First-principles data

A neutral F interstitial in Cs2CdNiF6 (Fm-3m) (30-atom cell) was studied in DD-r2SCANH (remark: not the ground state), where its calculated widest gap in the density of states around E_F equals 4.629 eV, its calculated energy gap between occupied and unoccupied states equals 2.723 eV, its net magnetic moment of the simulation cell (spin only) equals 7 μB and its largest on-site spin moment equals 1.844 μB.

The point defect V_Rb⁰ in Rb₂TeO₂F₄ (No. 87) (36 atoms per supercell) was studied in HISS (remark: doubtful: the run may have ended in a false, metastable or unconverged electronic or spin state), where its calculated widest gap in the density of states around E_F equals 5.633 eV, its calculated energy gap between occupied and unoccupied states equals 0.000 eV and its largest on-site spin moment equals 0.206 μB.

Within TPSSh, the point defect Oᵢ⁰ in KAgSiF₆ (No. 149) (27 atoms per supercell) is found to have a calculated widest gap in the density of states around E_F of 2.993 eV, a calculated energy gap between occupied and unoccupied states of 0.000 eV, a net magnetic moment of the simulation cell (spin only) of 2 μB and a largest on-site spin moment of 0.946 μB.

The point defect Ga_Hg in Cd₃HgS₄ (No. 215) (1 out of 4) was studied in DFT (LDA), where its calculated widest gap in the density of states around E_F equals 0.446 eV and its calculated energy gap between occupied and unoccupied states equals 0.000 eV.

The point defect Cl_O (site 2 of 2) in YScCu₂O₄ (No. 164) (1 out of 16) was studied in DFT (r2SCAN), where its calculated widest gap in the density of states around E_F equals 1.179 eV and its calculated energy gap between occupied and unoccupied states equals 0.470 eV.

Within hybrid DFT (HSE06), RbGaH₂ (No. 62) is found to have a calculated widest gap in the density of states around E_F of 2.099 eV and a calculated energy gap between occupied and unoccupied states of 2.099 eV.

The point defect Au_K in KLaO₂ (No. 194) (1 out of 8) was studied in hybrid DFT (HSE06), where its calculated widest gap in the density of states around E_F equals 4.795 eV and its calculated energy gap between occupied and unoccupied states equals 4.795 eV.

Within RS-DDH, the point defect Ge_Ga in K₂LiGaF₆ (No. 225) (1 out of 4) is found to have a calculated widest gap in the density of states around E_F of 5.596 eV, a calculated energy gap between occupied and unoccupied states of 4.464 eV, a net magnetic moment of the simulation cell (spin only) of 1 μB and a largest on-site spin moment of 0.332 μB.

Within hybrid DFT (HSE06), the point defect V_Ga⁰ (next to 2 As, 1 P and 1 Sb) in Ga₆PAs₄Sb (No. 6) (24 atoms per supercell) is found to have a calculated widest gap in the density of states around E_F of 0.531 eV and a calculated energy gap between occupied and unoccupied states of 0.000 eV.

2H-WS₂ was studied in HSE06+D3(BJ), where its calculated widest gap in the density of states around E_F equals 1.561 eV and its calculated energy gap between occupied and unoccupied states equals 1.561 eV. Measurements on it find a band gap of 1.4 eV (2H, bulk, indirect).

The point defect C_Ge (6-fold site) in titanite-type CaGe₂O₅ (No. 15) (1 out of 8) was studied in hybrid DFT (HSE06), where its calculated widest gap in the density of states around E_F equals 4.109 eV and its calculated energy gap between occupied and unoccupied states equals 4.109 eV.

Within hybrid DFT (HSE06), the point defect Cd_Au in Cs₅AuAs₂ (No. 166) (1 out of 4) is found to have a calculated widest gap in the density of states around E_F of 1.078 eV and a calculated energy gap between occupied and unoccupied states of 0.000 eV.

Y7PbN8 (Fmmm) (close pair) was studied in DFT (r2SCAN), where its calculated widest gap in the density of states around E_F equals 0.211 eV and its calculated energy gap between occupied and unoccupied states equals 0.000 eV.

Within optB86b-vdW, TiSn₃S₇Se (No. 160) is found to have a calculated widest gap in the density of states around E_F of 0.414 eV and a calculated energy gap between occupied and unoccupied states of 0.414 eV.

B₄PAsSb₂ (No. 121) was studied in DD-PBE0, where its calculated widest gap in the density of states around E_F equals 1.155 eV and its calculated energy gap between occupied and unoccupied states equals 1.155 eV.

Within DFT (r2SCAN), the point defect V_O⁰ in HfZrO₄ (No. 88) (24 atoms per supercell) is found to have a calculated widest gap in the density of states around E_F of 2.727 eV and a calculated energy gap between occupied and unoccupied states of 1.253 eV.

MgCd₂SSe₂ (No. 44) was studied in hybrid DFT (HSE06), where its calculated widest gap in the density of states around E_F equals 2.188 eV and its calculated energy gap between occupied and unoccupied states equals 2.188 eV.

Within hybrid DFT (HSE06), the point defect Ge_Zn in zinc-blende ZnS (1 out of 16) is found to have a calculated widest gap in the density of states around E_F of 2.223 eV and a calculated energy gap between occupied and unoccupied states of 2.223 eV. In experiments on undoped ZnS (cubic, F-43m), the band gap is 3.8 eV (single crystal).

The point defect Cl_Br⁰ in Cs₂RuCl₂Br₄ (No. 139) (36 atoms per supercell) was studied in HSE12s (remark: doubtful), where its calculated widest gap in the density of states around E_F equals 1.946 eV and its calculated energy gap between occupied and unoccupied states equals 1.946 eV.

The point defect Li_Ru in B20 RuGe (25% Li substitution) was studied in DFT (r2SCAN), where its calculated widest gap in the density of states around E_F equals 0.230 eV and its calculated energy gap between occupied and unoccupied states equals 0.000 eV. As measured, undoped RuGe (B20 cubic, P213) has a band gap of 0.15 eV (ceramic, electrical resistivity).

Within r2SCAN+D3(BJ)-ATM, Be substituting for Sn in Ruddlesden-Popper Ba2SnO4 (I4/mmm) (1 in 5) is found to have a calculated widest gap in the density of states around E_F of 3.431 eV and a calculated energy gap between occupied and unoccupied states of 0.086 eV.

The point defect Br_O (site 2 of 2) in Ca₃WO₆ (No. 148) (1 out of 24) was studied in hybrid DFT (HSE06), where its calculated widest gap in the density of states around E_F equals 3.469 eV, its calculated energy gap between occupied and unoccupied states equals 1.333 eV, its net magnetic moment of the simulation cell (spin only) equals 1 μB and its largest on-site spin moment equals 0.480 μB. Experimentally, undoped Ca3WO6 (P21/c) has a band gap of 3.6 eV (powder, diffuse reflectance).

B₂CS (No. 122) was studied in optB88-vdW, where its calculated widest gap in the density of states around E_F equals 1.504 eV and its calculated energy gap between occupied and unoccupied states equals 1.504 eV.

Within hybrid DFT (HSE06), Sn-site vanadium in SnSiO₄ (No. 65) (1 out of 4) is found to have a calculated widest gap in the density of states around E_F of 3.085 eV, a calculated energy gap between occupied and unoccupied states of 3.085 eV, a net magnetic moment of the simulation cell (spin only) of 1 μB and a largest on-site spin moment of 0.872 μB.

Within hybrid DFT (HSE06), 1T-TiS₂ is found to have a calculated widest gap in the density of states around E_F of 0.610 eV and a calculated energy gap between occupied and unoccupied states of 0.610 eV. Experiment gives it an optical gap of 0.7 eV (C6, 298 K, Ti1+xS2, x near 0).

Within DFT (PBEsol), the point defect Sb_Te (site 1 of 5) in Zn₇Se₂Te₅ (No. 8) (1 out of 15) is found to have a calculated widest gap in the density of states around E_F of 0.376 eV and a calculated energy gap between occupied and unoccupied states of 0.000 eV.

Within BEEF-vdW, TeBr₄ (No. 15) is found to have a calculated widest gap in the density of states around E_F of 2.342 eV and a calculated energy gap between occupied and unoccupied states of 2.342 eV.

The point defect V_O⁰ in RbLaMo₂O₈ (No. 126) (24 atoms per supercell) was studied in DFT (LDA), where its calculated widest gap in the density of states around E_F equals 2.546 eV and its calculated energy gap between occupied and unoccupied states equals 1.087 eV.

The point defect V_S⁰ (next to 3 Mg and 3 Sr) in Sr₂MgS₃ (No. 164) (24 atoms per supercell) was studied in DD-RSH-CAM, where its calculated widest gap in the density of states around E_F equals 2.160 eV and its calculated energy gap between occupied and unoccupied states equals 1.489 eV.

Ag₂CdGeS₄ (No. 31) was studied in hybrid DFT (HSE06), where its calculated widest gap in the density of states around E_F equals 1.761 eV and its calculated energy gap between occupied and unoccupied states equals 1.761 eV. Experimentally, Ag2CdGeS4 (orthorhombic) has a band gap of 2.32 eV.

Cd₂HgZnS₄ (No. 1) was studied in AM05, where its calculated widest gap in the density of states around E_F equals 0.890 eV and its calculated energy gap between occupied and unoccupied states equals 0.890 eV.

The point defect Ni_Zn in wurtzite ZnTe (No. 186) (1 out of 18) was studied in hybrid DFT (HSE06) (remark: doubtful: the run may have ended in a false, metastable or unconverged electronic or spin state), where its calculated widest gap in the density of states around E_F equals 1.776 eV, its calculated energy gap between occupied and unoccupied states equals 0.000 eV and its largest on-site spin moment equals 1.222 μB. In experiments on ZnTe (P63mc), the band gap is 2.3 eV (nanostructure, micro-photoluminescence of single nanowires at room temperature).